Simulation summary

crystal  space group  system  functional  result  expt.
scheelite-type WBaO₄  I4₁/a, no. 88  +3% equibiaxial strain in (001)  HSE06 hybrid DFT  calculated minimum vertical band gap 6.307 eV  -
Ga2S2Te  Cc  +1.5% uniaxial strain along [100]  GW (G0W0@PBEsol)  calculated minimum vertical band gap 2.780 eV  -
BiCaAsO₆  P312, no. 149  +1% biaxial strain parallel to (112̄0), zero out-of-plane strain  DFT-LDA  calculated minimum vertical band gap 1.732 eV  -
KY2BiO6  R3  at 8 GPa  DFT (PBEsol)  calculated minimum vertical band gap 1.873 eV  -
cubic antiperovskite Li₃OI  -  -  WC  calculated minimum vertical band gap 3.914 eV  -
In3Ga2AsSb4  R3m  -2.25% uniaxial strain along [0001]  HISS+SOC  calculated minimum vertical band gap 0.279 eV; energy difference ΔE with respect to the unstrained lattice 5.207 meV atom⁻¹; uniaxial normal stress (compression negative) -2.415 GPa  -
Cd₂MgBeTe₄  P4̄2m, no. 111  +0.8% equibiaxial strain in (001)  HSE06 hybrid DFT  calculated minimum vertical band gap 2.329 eV  -
Ge2Si  P-3m1  +0.75% biaxial strain in the (0001) plane  r2SCAN meta-GGA  calculated minimum vertical band gap 0.640 eV  -
Bi₄Pt₄Ti₂Hf  I4̄2m, no. 121  in the unit cell of HfTi₂Pt₄Sb₄  PBE0-1/3+SOC  calculated minimum vertical band gap 2.595 eV  -
CaO  Cmcm, no. 63  -  HSE12s  calculated minimum vertical band gap 5.146 eV  CaO (phase not stated): smallest direct gap = 6.88 eV (2 K, at X)
ZnBaO₂  Cmcm, no. 63  at 8 GPa  r2SCAN meta-GGA  calculated minimum vertical band gap 3.063 eV  -
RbCaSbI6  P312  -  HLE17  calculated minimum vertical band gap 2.939 eV  -
BF₂  P2₁/c, no. 14  at 4 GPa  PBE0  calculated minimum vertical band gap 7.498 eV  -
Ca₂SiTe₄  I4̄2m, no. 121  -  DSH  calculated minimum vertical band gap 3.001 eV  -
HgCdBeSe₃  P3m1, no. 156  in the unit cell of BeCdHgS₃  HSE06 hybrid DFT  calculated minimum vertical band gap 1.549 eV  -
GaSc₂YN₄  Cmmm, no. 65  -2.4% biaxial strain parallel to (001), zero out-of-plane strain  WC  calculated minimum vertical band gap 0.296 eV  -
SrMgS2  P4/mmm  on the lattice of CaMgS2  DFT (PBEsol)  calculated minimum vertical band gap 2.041 eV  -
ordered Sr₀.₂₅Ca₀.₇₅S  P4/mmm, no. 123  [110] axis strained by +1.5%, remaining dimensions unchanged  r2SCAN meta-GGA  calculated minimum vertical band gap 2.851 eV  -
2H-ZnSe  -  -3% equibiaxial strain in (101̄0)  HSE06 hybrid DFT  calculated minimum vertical band gap 2.545 eV  unstrained ZnSe (wurtzite, P63mc): band gap = 2.8 eV (300 K, direct)
In5AlSb6  P3m1  -  r2SCAN meta-GGA  calculated minimum vertical band gap 0.278 eV  -
Bi₂LuNaO₆  R3, no. 146  -  DD-RSH-CAM  calculated minimum vertical band gap 2.301 eV  -
MoW₃Se₂Te₆  P3m1, no. 156  +2.4% [11̄00] uniaxial strain  r2SCANh  calculated minimum vertical band gap 0.517 eV  -
AlGa₃P₂Sb₂  Cmm2, no. 35  [001] axis strained by +4.5%, remaining dimensions unchanged  HSE06 hybrid DFT  calculated minimum vertical band gap 0.754 eV; energy difference ΔE with respect to the unstrained lattice 16.52 meV atom⁻¹; uniaxial normal stress (compression negative) 4.724 GPa  -
Sr2Pb  Fm-3m  -  TASK  calculated minimum vertical band gap 1.196 eV  -
Al₂O₃  Pnnm, no. 58  -  DSH  calculated minimum vertical band gap 7.711 eV  Al2O3 (α, R-3c): band gap = 8.8 eV (direct)
InAl3N4  Amm2  -1.5% biaxial strain in the (001) plane  HSE06 hybrid DFT  calculated minimum vertical band gap 3.196 eV  -
kesterite SnZnCu₂Se₄  -  +1% biaxial strain parallel to (100), zero out-of-plane strain  B3LYP  calculated minimum vertical band gap 1.001 eV  unstrained SnZnCu2Se4 (I-4): band gap = 1.0 eV
Mg₂K₂Si₂O₇  P3̄1m, no. 162  -  DFT (PBEsol)  calculated minimum vertical band gap 5.116 eV  -
RuZrLiP  F4̄3m, no. 216  -  DD-r2SCANH  calculated minimum vertical band gap 2.424 eV  -
H₆O₂ICl  R3m, no. 160  -3% equibiaxial strain in (0001)  HSE12s  calculated minimum vertical band gap 5.563 eV  -
PtKO₆I  P312, no. 149  +1.5% biaxial strain parallel to (112̄0), zero out-of-plane strain  DFT-LDA  calculated minimum vertical band gap 1.345 eV  -
O  Cmcm  at 6 GPa  SCAN+rVV10  calculated minimum vertical band gap 1.005 eV  -